Computed values

Mg-V-Rh compound Mg$_{3}$VRh$_{4}$ (R$\bar{3}$m); DFT (r2SCAN); average volume per atom 14 Å³ per atom
Fr2CuAgO4 (Amm2); DFT (PBEsol); transverse acoustic velocity v$_{T}$ in polycrystalline form 1.343 km s⁻¹; elastic Debye temperature θ$_{D}$ 156.6 K
InGaAlAs$_{3}$ (indium gallium aluminum arsenide) (P3m1); PBEsol+D3(BJ); hole effective mass (harmonic mean over directions) 0.087 m₀; modulus of rigidity (Hill average) 35.40 GPa; VRH Young's modulus 91.01 GPa; elastic stiffness coefficient c$_{11}$ 123.6 GPa; elastic stiffness coefficient c$_{12}$ 46.18 GPa
Li$_{2}$MgZnAs$_{2}$ (lithium magnesium zinc arsenide) (P$\bar{4}$m2); DFT (PBEsol); elastic stiffness coefficient c$_{13}$ 19.45 GPa; elastic stiffness coefficient c$_{33}$ 86.04 GPa; elastic stiffness coefficient c$_{44}$ 16.83 GPa; ν (Hill average) 0.272; polycrystalline P-wave velocity 4.354 km s⁻¹; transverse acoustic velocity v$_{T}$ in polycrystalline form 2.436 km s⁻¹
Hf$_{2}$TaC$_{2}$ (hafnium tantalum carbide) (R$\bar{3}$m), on the lattice of Hf2ZrC2; DFT (PBEsol); mean NN distance 2.259 Å; ⟨d$_{NN}$⟩ (Ta site, 6-fold coordination) 2.295 Å
YSeI (Pmmn), -2% biaxial strain in the (001) plane; r2SCAN+D3(BJ); minimum optical phonon frequency ω$_{min}$ at the Γ point (imaginary modes negative) 41.15 cm^-1
LiAg$_{3}$TiSeS$_{3}$ (R3m); DFT (PBEsol) (remark: doubtful: two programs disagree under PBEsol); static dielectric constant ε$_{0}$ 13
Fe7Co (Im-3m); WC; mean density of states in a window of roughly ±0.2 eV centred on E$_{F}$ 0.827 states/eV per atom; spin polarization P close to the Fermi level 31.89 %; largest atomic spin magnetic moment 2.456 μB
ScGe2SbS5 (Cm); DFT (r2SCAN); theoretical direct gap E$_{g}$,dir 1.354 eV
Ni-Cu compound Ni$_{2}$Cu$_{3}$ (C2/m); hybrid DFT (HSE06); mean density of states in a window of roughly ±0.2 eV centred on E$_{F}$ 0.330 states/eV per atom
TiVC (titanium vanadium carbide) (I$\bar{4}$2d); HSE12s; average volume per atom 12 Å³ per atom
ZnPb$_{3}$O$_{4}$ (zinc lead oxide) (Pmm2); rVV10; modulus of rigidity (Hill average) 11.71 GPa; VRH Young's modulus 30.92 GPa; ν (Hill average) 0.321
CIn$_{4}$Cl$_{6}$O (R3m); HSE06+D3(BJ) (remark: without LO-TO splitting); top zone-centre optical mode 2288 cm^-1
wurtzite beryllium selenide; r2SCAN+D3(BJ); average volume per atom 17 Å³ per atom
Cs$_{2}$PbSb$_{2}$ (cesium lead antimonide) (Ibam); DFT (PBEsol) (remark: without LO-TO splitting); top zone-centre optical mode 148 cm^-1
VFe$_{4}$AlSi$_{2}$ (vanadium iron aluminum silicide) (R$\bar{3}$m); DFT (PBEsol) (remark: doubtful: the gap is so narrow that the bands may be inverted); hole effective mass (harmonic mean over directions) 0.329 m₀
Ba-Ca compound Ba$_{3}$Ca (P$\bar{6}$m2); DFT (r2SCAN) (remark: without LO-TO splitting); top zone-centre optical mode 110 cm^-1
alpha-germanium telluride (R3m), -0.5% biaxial strain in the (0001) plane; DFT (r2SCAN); minimum optical phonon frequency ω$_{min}$ at the Γ point (imaginary modes negative) 111.0 cm^-1; c-axis lattice thermal conductivity at 300 K 1.969 W/(m K); vs experimental value: unstrained GeTe (R3m): thermal conductivity = 3 W/(m K) (300 K, lattice part)
In$_{2}$Ga$_{2}$Al$_{3}$As$_{7}$ (indium gallium aluminum arsenide) (R3m); DFT (PBEsol) (remark: doubtful); c-axis lattice thermal conductivity at 300 K 8.692 W/(m K)
V-Mo compound V$_{3}$Mo$_{2}$ (R$\bar{3}$m), -0.75% uniaxial strain along [0001]; DFT (r2SCAN); mean transverse strain ε$_{trans}$ 0.292 %
SrMg2Sb2O8 (R-3); r2SCAN+D3(BJ); hole effective mass (harmonic mean over directions) 2.659 m₀
lithium orthoniobate (Li$_{3}$NbO$_{4}$) (I$\bar{4}$2m); GAM; modulus of rigidity (Hill average) 32.80 GPa; VRH Young's modulus 82.57 GPa; elastic stiffness coefficient c$_{11}$ 83.10 GPa; elastic stiffness coefficient c$_{12}$ 42.69 GPa; elastic stiffness coefficient c$_{13}$ 45.08 GPa
Ruddlesden-Popper strontium orthotitanate (I4/mmm), +1.5% shear strain between [100] and [001]; DFT (PBEsol); E$_{strain}$ 0.662 meV per atom; τ$_{shear}$ 1.057 GPa
Sr-Cu-Zn-Ga compound SrCuZnGa$_{2}$ (I$\bar{4}$m2); PET-OMAD-S (machine-learned potential); elastic stiffness coefficient c$_{44}$ 22.71 GPa; ν (Hill average) 0.304; polycrystalline P-wave velocity 3.936 km s⁻¹; transverse acoustic velocity v$_{T}$ in polycrystalline form 2.087 km s⁻¹; elastic Debye temperature θ$_{D}$ 260.0 K
PbZnSSe (P6$_{3}$mc), at 3 GPa; r2SCAN+rVV10; average volume per atom 24 Å³ per atom
Ta5W2 (R-3m); WC; theoretical energy gap 0.0 eV
Ca4BiS2I (I4/mmm); DFT (r2SCAN); hole effective mass (harmonic mean over directions) 0.427 m₀
C40 vanadium disilicide, +2.4% uniaxial strain along [11-20]; DFT (r2SCAN); average volume per atom 13 Å³ per atom; vs experimental value: unstrained VSi2 (P6422): volume = 12.82 Å³/atom (diffraction)
Mg$_{2}$CuAlSe$_{4}$ (magnesium copper aluminum selenide) (I$\bar{4}$2m), +3% biaxial strain in the (100) plane; hybrid DFT (HSE06); theoretical energy gap 2.6 eV
Mg-Ni-Rh compound Mg$_{8}$Ni$_{3}$Rh (C2/m); SevenNet-l3i5 (machine-learned potential); transverse acoustic velocity v$_{T}$ in polycrystalline form 2.417 km s⁻¹; elastic Debye temperature θ$_{D}$ 313.3 K
La2Ru3Co (R-3m); BLYP; net magnetization 0.1 Bohr magnetons per atom
Ti-Pd-Ag compound Ti$_{4}$PdAg (Cmmm); hybrid DFT (HSE06); minimum optical phonon frequency ω$_{min}$ at the Γ point (imaginary modes negative) -55.61 cm^-1